Simulation summary

PbCd2Te3 [P3m1] by PBE+D3 (remark: without LO-TO splitting) => top zone-centre optical mode 154 cm⁻¹
AlBNP [#187], biaxially strained by +1% in the (0001) plane by AM05 (remark: doubtful: the gap is so narrow that the bands may be crossed or inverted) => calculated Eg 0.11 eV
InAlPAs [Pmm2], at 1.5 GPa by GW (G₀W₀@LDA) => calculated Eg 1.39 eV
ordered Ge0.5Si2.5N4 [#166] by GFN1-xTB (tight binding) => volume 9.2 Å3/atom
MgI2, nanosheet, uniaxial strain of +1.6% in the sheet plane, transverse to the shortest primitive vector, no Poisson relaxation by PBE+D3(BJ) => VBM depth below vacuum 6.38 eV
BiTiO3 [#221], P = 4 GPa by PET-MAD-S 1.6 (machine-learned potential) => volume 11.8 Å3/atom
γ-LiAlO2, biaxially strained by +1% in the (001) plane by GGA-PBE => hole effective mass mh* harmonically averaged over directions 2.529 m_0
Cd2ZnSe3 [#156], biaxially strained by +0.75% in the (11-20) plane by HSE06@PBE => calculated Eg (direct) 1.443 eV; vs measured: unstrained Cd2ZnSe3 (alloy, P63mc): band gap = 1.99 eV (295 K, photoluminescence)